DFT results

Within r2SCAN, Cr2Mn (space group Cmcm) is found to have a lattice constant a of 2.808 Å, a lattice constant b of 11.88 Å, a lattice constant c of 3.976 Å, a density of 7.963 g/cm³, a mean distance to the nearest neighbour of 2.399 Å and a shortest distance from Mn to its first shell of neighbours of 2.420 Å. CuInGeS$_4$ (space group I$\bar{4}$) (under biaxial strain of +3% in the (100) plane) was studied in r2SCAN, where its lowest optical phonon at the zone centre (negative if imaginary) equals 79.57 cm⁻¹, its mean electronic relative permittivity equals 6.731 and its long-wavelength refractive index (mean over directions) equals 2.595. As measured, SF6 (C2/m) has a volume of 12.64 Å³/atom (diffraction). Within PET-MAD-S 1.6+D3(BJ) (machine-learned potential), bcc sulfur hexafluoride (space group Im$\bar{3}$m) is found to have a volume of 13 Å³ per atom. SrH$_2$ (strontium hydride) (space group Pnma) (in the unit cell of CaH$_2$) was studied in r2SCAN, where its mean distance to the nearest neighbour equals 2.305 Å and its mean distance from the Sr site to its 9 nearest neighbours equals 2.401 Å.